| crystal | space group | functional | V/N [Å3/atom] | experimental value |
|---|---|---|---|---|
| CuS₂ | R3̄m | DFT (r2SCAN) | 17.2 | CuS2 (P21): volume 15.46 Å³/atom (293 K, diffraction) |
| Ba₈LaCo | P3̄m1 | DFT (r2SCAN) | 56.5 | - |
| Na2BaO2 | I-42d | hybrid DFT (HSE06) | 18.3 | - |
| Ti₂Ni₅Pd | Cmcm | DFT-PBE | 12.4 | - |
| half-Heusler TmPtBi | - | DFT (r2SCAN) | 24.4 | - |
| NaMn2AsS | I4mm | DFT (r2SCAN) | 21.5 | - |
| Ni₂Be₃Si | P3̄m1 | DFT-PBE | 9.5 | - |
| AlOCl | Pmmn | DFT (r2SCAN) | 15.3 | volume 16.71 Å³/atom (diffraction) |
| ZrIBr | R3̄m | r²SCAN+rVV10 | 27.8 | - |
| HfRu₃B | Pm3̄m | DFT (r2SCAN) | 13.7 | - |
| TlAuS | Cmcm | r²SCAN+rVV10 | 26.0 | - |
| CaSO₃ | Pnma | DFT-PBE | 14.4 | - |
| RaCd₂As₂ | I4/mmm | HSEsol | 26.4 | - |
| BSF | P3̄m1 | rev-vdW-DF2 | 13.9 | - |
| patronite VS4 | C2/c | r²SCAN+rVV10 | 21.0 | volume 20.99 Å³/atom (diffraction) |
| wurtzite CoO | - | DFT (r2SCAN) | 11.5 | CoO (Fm-3m): volume 9.65 Å³/atom (diffraction) |
| KLiWCl₆ | Pmmm | r²SCAN+rVV10 | 26.6 | - |
| CeRu₂Ge₂ | I4/mmm | DFT (r2SCAN) | 18.2 | - |
| CsMnFeSe3 | C2221 | r²SCAN+rVV10 | 27.0 | - |
| CsLiSO₄ | F4̄3m | DFT (r2SCAN) | 17.9 | CsLiSO4 (Pnma): volume 16.19 Å³/atom (diffraction) |
| SrCuSi₂O₆ | P1̄ | DFT (r2SCAN) | 13.3 | - |
| Li3Ni4F18 | R3 | r²SCAN+U | 10.5 | - |
| EuSc₂Ge₂ | I4/mmm | DFT-PBE | 23.8 | - |
| CsNiO₂ | C2/m | DFT (r2SCAN) | 21.8 | - |